Task: estimate the DFT (PBEsol) result for GaCuSe₂ [#123] (uniaxially strained by -3% along [001]) (remark: doubtful).
Answer: stress along the uniaxial loading direction (positive for tension) -6.278 GPa

Q: What does TPSS give for AlIn₂AsSb₂ [#22] (biaxially strained by +3% in the (001) plane)?
A: The volume is 25.6 Å^3/atom.

Q: What does DFT (PBEsol) give for Al₂Ti₅C₃ MAX phase?
A: The formation enthalpy is -0.81 eV atom⁻¹.

Task: estimate the DFT (PBEsol) result for HgZn3S4 [P-4m2] (+1.2% biaxial strain in the (001) plane) (remark: without LO-TO splitting).
Answer: maximum zone-center phonon frequency (no LO-TO splitting) 313 cm^-1

Q: What does DFT (PBE) give for a two-dimensional (2D) nanosheet of In₂SbAsSe₃Te₃ (with the lattice vectors of Ga₂SbAsSe₃Te₃) (remark: doubtful)?
A: The IP is 5.22 eV.

Task: estimate the DFT (PBE) result for Al₂YLaO₆ [#44].
Answer: effective mass of electrons 0.84 m_e

Q: What does DFT (PBEsol) give for Ba2YNbO6 [Fm-3m] (+3.6% shear strain between [110] and [001])?
A: The lowest zone-center optical phonon frequency (negative if imaginary) is -106.8 cm^-1.

Experimentally, TiBaO3 (Amm2) has a volume of 12.87 Å³/atom (diffraction).
Q: What does AM05 give for TiBaO₃ [#38]?
A: The volume is 12.8 Å^3/atom.

Q: What does PET-OMat-S (machine-learned potential) give for ordered Sc₀.₅Al₀.₅N [#8] (uniaxially strained by +3% along [001])?
A: The elastic strain energy is 2.203 meV atom⁻¹ and the stress along the uniaxial loading direction (positive for tension) is 2.181 GPa.

Q: What does DFT (r2SCAN) give for Al₆GaPAs₆ [#8] (remark: doubtful)?
A: The effective mass of electrons is 0.33 m_e.

Q: What does revPBE give for ordered Mg₀.₃₇₅Cd₀.₅Hg₀.₁₂₅Te [#6]?
A: The theoretical band gap is 1.13 eV.

Q: What does DFT (r2SCAN) give for TaSiC₂ [#156] (biaxially strained by +1% in the (101̄0) plane)?
A: The theoretical band gap is 0.00 eV.

Q: What does GFN1-xTB (tight binding) give for HfGeSi₄N₈ [#6]?
A: The volume is 12.2 Å^3/atom.

Q: What does DFT (PBEsol) give for H₂Mg₂SiO₅ [#44] (biaxially strained by +2% in the (001) plane)?
A: The effective mass of electrons is 0.46 m_e.

Q: What does DFT (PBEsol) give for Tl₃AsSe₂S [#8] (biaxially strained by +1.5% in the (001) plane)?
A: The volume is 27.4 Å^3/atom.

Q: What does PET-OMAD-S (machine-learned potential) give for Hf3ZrO8 [Amm2] (+3.38% shear strain between [010] and [100])?
A: The elastic strain energy is 6.672 meV atom⁻¹ and the shear stress σ_s is 5.779 GPa.

Measurements on Te (P3121) find a volume of 34.00 Å³/atom (diffraction).
Q: What does PBE+D3(BJ) give for Te-I?
A: The volume is 32.1 Å^3/atom.

Q: What does DFT (PBEsol) give for NaCl-type HfB?
A: The volume is 13.8 Å^3/atom.

Task: estimate the DFT (r2SCAN) result for MoHfSi₂C₄ [#156] (biaxially strained by -3% in the (0001) plane).
Answer: relative change in the (0001) interplanar spacing 1.683 %

Q: What does DFT (r2SCAN) give for tetragonal Ruddlesden-Popper Hf₂Sr₃O₇ (biaxially strained by -0.8% in the (001) plane)?
A: The relative change in the (001) interplanar spacing is 0.448 %.

Task: estimate the DFT (PBE) result for Co₂VTiSi₂ [#26] (uniaxially strained by -2.4% along [001]).
Answer: volume 12.4 Å^3/atom

Measurements on HfO2 (P21/c) find a highest zone-centre phonon of 773 cm⁻¹ (Raman scattering).
Q: What does MACE-MPA-0 (machine-learned potential) give for c-HfO₂ (remark: without LO-TO splitting)?
A: The maximum zone-center phonon frequency (no LO-TO splitting) is 575 cm^-1.

Task: estimate the DFT (PBEsol) result for ordered BaZr₀.₅Ti₀.₅O₃ [#225].
Answer: formation enthalpy -3.29 eV atom⁻¹

Task: estimate the DFT (PBEsol) result for HgPdMgCa₂ [#44].
Answer: calculated density 5.614 g/cc, average distance from each atom to its closest neighbor 2.897 angstrom, cell length a 4.392 angstrom, b lattice parameter 8.929 angstrom, lattice parameter c 6.207 angstrom and Hg-site bond length averaged over the 3 nearest neighbours 2.852 angstrom